Calculated properties

[r2SCAN meta-GGA] Cs6Ga13Ge13As8 (space group F-43m): total magnetic moment per atom = 0.00 μB/atom
[r²SCAN+rVV10] AcSiSe₃ (space group P2₁/c), (011) surface: semilocal EA = 2.46 eV, semi-local DFT ionization potential (IP) = 5.21 eV
[r²SCAN, against HSE06's band edges] NbRhBa₂O₆ (space group Fm-3m), K atom occupying a Ba lattice site (K_Ba): acceptor transition level of the dopant relative to the valence-band maximum = 0.29 eV, deepest defect level measured from the nearest band edge = 0.29 eV
[r2SCAN meta-GGA] Zn₄Pt₂K (space group P4/mmm): G = 17 GPa, Young modulus = 45 GPa
[HSE06 hybrid DFT] Li11GaMo6O24 (space group P1): total magnetic moment per atom = 0.00 μB/atom
[r²SCAN+rVV10] zinc telluride (space group Pnnm): mean atomic volume = 28.6 Å3/atom [observed: ZnTe (F-43m): volume = 28.08 Å³/atom (diffraction)]
[r2SCAN meta-GGA] Sc₃₃GeN₃₁ (space group P4mm): total magnetic moment per atom = 0.02 μB/atom
[r2SCAN meta-GGA] CrMnSrCsN₄ (space group Pbcm): mean atomic volume = 16.8 Å3/atom